{"compound": "Sc4Mn2Fe2Si3Ge", "space_group": "Pm, monoclinic", "method": "HSE06", "electronic density of states near the Fermi level (within about 0.4 eV) [states/eV per atom]": 0.325, "spin polarization near EF [%]": -38.57, "largest local magnetic moment (spin contribution) [μ_B]": 3.944}
{"compound": "MgInSnSb", "space_group": "P4mm", "system": "-0.75% uniaxial strain along [001]", "method": "PBEsol", "volume per atom [Å^3/atom]": 25}
{"compound": "Mo-Rh-Ni compound Mo2RhNi8", "space_group": "C2/m, monoclinic", "method": "PBEsol", "volume per atom [Å^3/atom]": 11}
{"compound": "HfV3O8", "space_group": "C2/m", "method": "revTPSS", "calculated bandgap energy [eV]": 0.0}
{"compound": "WTi2Si2C5", "space_group": "R3m", "method": "HSE06", "electronic density of states near the Fermi level (within about 0.2 eV) [states/eV per atom]": 0.193}
{"compound": "tantalum germanide (TaGe)", "space_group": "F-43m, cubic", "method": "HSE06", "calculated bandgap energy [eV]": 0.0}
{"compound": "Ti2Ir2Co2CdGa", "space_group": "P-4m2, tetragonal", "method": "PBEsol", "softest optical mode frequency at q = 0 (negative if unstable) [1/cm]": 97.13}
{"compound": "Mg2Cd5STe6", "space_group": "Cm, monoclinic", "method": "GLLB-SC", "hole effective mass (harmonic mean over directions) [m_0]": 0.479}
{"compound": "Ge8SiC7", "space_group": "P3m1, trigonal", "system": "P = 0.5 GPa", "method": "LDA", "electronic density of states near the Fermi level (within about 0.4 eV) [states/eV per atom]": 0.235}
{"compound": "trinickel phosphide", "space_group": "P6322, hexagonal", "lab value": "Ni3P (I-4): volume 10.98 Å³/atom (diffraction)", "method": "MACE-MPA-0 (machine-learned potential)", "volume per atom [Å^3/atom]": 12}
{"compound": "CuAlS2", "space_group": "Pmn21", "method": "HSE06", "median ħω of optical transitions [eV]": 7.062}
{"compound": "Au-In compound Au3In2", "space_group": "P-3m1, trigonal", "method": "HSE06", "calculated bandgap energy [eV]": 0.0}